| compound | symmetry | case | functional | remark | volume [Å3/atom] | observed |
|---|---|---|---|---|---|---|
| In₂AlPdRh₂Zr₃ | No. 38 | - | HSE06 | - | 18.4 | - |
| MnCdTe₂ | No. 160 | - | LDA | not the ground state | 31.6 | - |
| In₂CuLiSe₂S₂ | No. 5 | - | HSE06 | - | 23.7 | - |
| In₆Mg₂SrBa | No. 21 | (001) biaxial strain, ε = -1.5% | r²SCAN | - | 28.2 | - |
| ZrAl₄GeO₁₀ | No. 38 | - | SevenNet-l3i5 (machine-learned potential) | - | 10.9 | - |
| Mo₂WS₂Se₂Te₂ | No. 156 | P3m1 chemical order, 4% hetero-pairs | rVV10 | - | 22.5 | - |
| AlSCl | No. 11 | - | r2SCAN+D3(BJ) | - | 24.0 | - |
| Sr2AgAuBi2 | P-4m2 | -2% uniaxial strain along [100] | HSE06 | - | 30.3 | - |
| Nb₂Ni₃S₈ | No. 164 | - | r2SCAN+D3(BJ) | not the ground state | 19.9 | - |
| TaSc₂N₃O | No. 71 | - | MACE-MPA-0 (machine-learned potential) | - | 12.8 | - |
| TaAs2PO10 | Fmmm | at 8 GPa | r²SCAN | - | 9.4 | - |
| C28H14O6 | P21/c | at 8 GPa | PET-OMAD-S+D3(BJ) (machine-learned potential) | - | 7.4 | C28H14O6 (P21/c) at ambient pressure: volume 10.24 Å³/atom (diffraction) |
| BiFeCu | No. 129 | - | rVV10 | - | 18.2 | - |
| AlCdCuTe₃ | No. 8 | - | PBEsol | - | 29.2 | - |
| TiHfAlKO₆ | No. 216 | - | r²SCAN | - | 12.5 | - |
| indium(I) selenide | No. 224 | - | PBEsol | - | 47.8 | - |